{"compound": "triclinic C₈H₆F₃NO", "space_group": "P1̄", "method": "r2SCAN+rVV10", "average QTAIM atomic volume of C [Å3]": 9.0, "average QTAIM atomic volume of H [Å3]": 4.8, "average QTAIM atomic volume of O [Å3]": 16.9, "average QTAIM atomic volume of N [Å3]": 15.9, "average QTAIM atomic volume of F [Å3]": 15.3}
{"compound": "monoclinic FePS₃", "space_group": "C2/m", "experiment": "bulk modulus 61.1 GPa (low-pressure layered honeycomb phase, monoclinic, synchrotron powder XRD)", "method": "r2SCAN+rVV10", "bulk modulus B_0 [GPa]": 37}
{"compound": "monoclinic ThTe₂I₂", "space_group": "C2/m", "method": "r2SCAN+rVV10", "Pugh's ratio B/G": 1.70, "longitudinal sound velocity [km/s]": 2.21, "transverse wave speed c_T [km/s]": 1.27, "average sound velocity [km/s]": 1.41, "Debye temperature [K]": 123, "minimum lattice thermal conductivity [W m⁻¹ K⁻¹]": 0.23}
{"compound": "V6PtIn", "space_group": "Pm-3", "method": "r²SCAN", "unscreened Drude ħω_p [eV]": 2.10, "lowest-energy plasmon [eV]": 17.70, "−Re(ε)/Im(ε) at a wavelength of 633 nm": 0.04, "solar absorptivity of the opaque material [%]": 37, "light transmittance τ_v of a 10 nm layer [%]": 14, "average imaginary part of the interband relative permittivity (800–2500 nm)": 54}
{"compound": "cubic SrMgPt₄", "space_group": "F4̄3m", "method": "r²SCAN", "EFG V_zz (Sr) [×10²¹ V/m²]": 0.00, "EFG V_zz (Mg) [×10²¹ V/m²]": 0.00}
{"compound": "EuUO3", "space_group": "Pnma", "method": "r2SCAN+U", "energy above hull (E_hull) [meV/atom]": 29, "theoretical density [g/cm^3]": 9.17}
{"compound": "orthorhombic Ba₃(CN₂)₂", "space_group": "Immm", "method": "r²SCAN", "formation enthalpy [eV/atom]": -0.8}
{"compound": "cubic TiPdZnIn", "space_group": "F4̄3m", "method": "r²SCAN", "imaginary part of the dielectric constant due to interband transitions at 0.5 eV": 7.2, "imaginary part of the dielectric constant due to interband transitions at 0.75 eV": 18, "imaginary part of the dielectric constant due to interband transitions at 1 eV": 26, "imaginary part of the dielectric constant due to interband transitions at 1.25 eV": 33, "imaginary part of the dielectric constant due to interband transitions at 1.5 eV": 19, "imaginary part of the dielectric constant due to interband transitions at 2 eV": 13}
{"compound": "tetragonal Y₅CuIn₄", "space_group": "P4/mmm", "method": "r²SCAN", "In 5p orbital occupancy per atom": 2.3, "DOS-weighted average of E − E_F over occupied In 5p states [eV]": -2.17}
{"compound": "orthorhombic GeSeS", "space_group": "Pmm2", "method": "r2SCAN+rVV10 shifted to the HSE06 gap", "zero-frequency electronic refractive index": 2.54, "electronic contribution to the dielectric constant": 6.44, "refractive index n (λ = 589 nm)": 2.69, "optical birefringence (λ → ∞)": 0.134, "double refraction for 589 nm light": 0.418, "direct absorption edge (α = 1 μm⁻¹) [eV]": 1.83}
{"compound": "C7H5LaO7S", "space_group": "P-1", "method": "r2SCAN with spin–orbit coupling", "SOC-induced valence-band spin splitting [meV]": 0.00, "valence-band spin-splitting coefficient α [eV Å]": 0.00, "conduction-electron spin splitting [meV]": 0.00, "coefficient α of the linear-in-k spin splitting in the conduction band [eV Å]": 0.00}
{"compound": "orthorhombic SrCaGa₃", "space_group": "Cmcm", "method": "r²SCAN", "worst-axis resistivity scaling figure of merit ρ_0 × λ [×10⁻¹⁶ Ω m²]": 48.9}
{"compound": "orthorhombic Cu₈AgAl₄", "space_group": "Pmm2", "method": "r²SCAN", "cell volume per atom [Å3/atom]": 13}
{"compound": "rhombohedral CsRb₂Ga₃F₁₂", "space_group": "R3̄m", "method": "r²SCAN", "m_h (∥ ab) [m0]": 9.2, "c-axis hole effective mass [m0]": 31}
{"compound": "tetragonal ScCu₂Au", "space_group": "I4/mmm", "method": "r²SCAN", "worst-axis resistivity scaling figure of merit ρ_0 × λ [×10⁻¹⁶ Ω m²]": 20.3}
{"compound": "Ag2GaTeSe4", "space_group": "P1", "method": "r2SCAN+rVV10", "average QTAIM atomic volume of Ag [Å3]": 21.4, "average QTAIM atomic volume of Ga [Å3]": 14.4, "average QTAIM atomic volume of Te [Å3]": 28.9, "average QTAIM atomic volume of Se [Å3]": 29.9}
{"compound": "hexagonal Ni₆BP₂", "space_group": "P6̄2m", "method": "r²SCAN", "bulk modulus B_0 [GPa]": 234}
{"compound": "α-Cs3Sb2Cl9", "space_group": "P-3m1", "system": "121Sb Mössbauer spectrum", "method": "r2SCAN+rVV10", "isomer shift at Sb nuclei (InSb standard) [mm/s]": -9.48, "Mössbauer quadrupole coupling of antimony [mm/s]": 2.38, "EFG V_zz (Sb) [×10²¹ V/m²]": -5.43, "Sb-site field-gradient asymmetry parameter": 0.00}
{"compound": "orthorhombic Sr₂Ir₃Al₉", "space_group": "Cmcm", "method": "r²SCAN", "formation enthalpy [eV/atom]": -0.7}
{"compound": "monoclinic Ag₂TeS", "space_group": "Cm", "method": "r2SCAN+rVV10 shifted to the HSE06 gap", "zero-frequency electronic refractive index": 3.43, "electronic contribution to the dielectric constant": 11.8, "refractive index n (λ = 589 nm)": 3.56, "optical birefringence (λ → ∞)": 0.838, "double refraction for 589 nm light": 0.886, "direct absorption edge (α = 1 μm⁻¹) [eV]": 1.35}
{"compound": "tetragonal LaPd₂SnAs", "space_group": "P4/nmm", "method": "r²SCAN", "DOS at E_F with SOC [per eV per atom]": 0.57}
{"compound": "CsK2InO3", "space_group": "C2/m", "method": "HSE06", "calculated energy gap [eV]": 3.5}
{"compound": "cubic Ra₂ZnTeO₆", "space_group": "Fm3̄m", "method": "r²SCAN", "formation enthalpy [eV/atom]": -2.1}
{"compound": "tetragonal BaCu₂GeS₄", "space_group": "I4̄2m", "experiment": "BaCu2GeS4 (trigonal): density 4.43 g/cm³ (calculated from X-ray cell)", "method": "r²SCAN", "energy above hull (E_hull) [meV/atom]": 63, "atomisation energy per atom [eV/atom]": 4.10, "theoretical density [g/cm^3]": 4.50}
{"compound": "Tl3Sc2UTe6", "space_group": "C2/m", "method": "r2SCAN+rVV10", "NN Sc–Te separation [Å]": 2.95, "NN U–Te separation [Å]": 3.12, "NN Tl–Te separation [Å]": 3.35}
{"compound": "Hf3Te4S2", "space_group": "P3m1", "method": "r2SCAN+rVV10", "DOS at E_F with SOC [per eV per atom]": 0.13}
{"compound": "tetragonal Mn₁₃Si₃", "space_group": "P4mm", "method": "r²SCAN", "average net Bader charge per Mn atom [e]": 0.15, "average net Bader charge per Si atom [e]": -0.66}
{"compound": "orthorhombic IrPt₂Zn₈", "space_group": "Immm", "method": "r²SCAN", "worst-axis resistivity scaling figure of merit ρ_0 × λ [×10⁻¹⁶ Ω m²]": 23.4}
{"compound": "Ac5Ta2O12", "space_group": "C2/m", "method": "r²SCAN", "electron effective mass m_n* (density of states) [m0]": 10, "N_C (300 K) [per cm³]": 8.1e+20, "energy separation to the next conduction band of the same spin [eV]": 0.31, "valence-band hole effective mass [m0]": 14, "hole density-of-states effective mass [m0]": 13, "valence-band effective DOS at 300 K [per cm³]": 1.2e+21}
{"compound": "orthorhombic Sc₆Co₅Pd", "space_group": "Cmmm", "method": "r²SCAN", "NN Sc–Co separation [Å]": 2.70, "NN Sc–Pd separation [Å]": 2.78}
{"compound": "Y2AuZn", "space_group": "P4/mmm", "method": "r²SCAN", "average QTAIM atomic volume of Y [Å3]": 16.5, "average QTAIM atomic volume of Au [Å3]": 32.4, "average QTAIM atomic volume of Zn [Å3]": 25.9}
{"compound": "tetragonal CaC₄O₄", "space_group": "I4₁/amd", "method": "r²SCAN", "effective mass of conduction electrons within the a–b plane [m0]": 3.2, "electron effective mass along c [m0]": 1.7}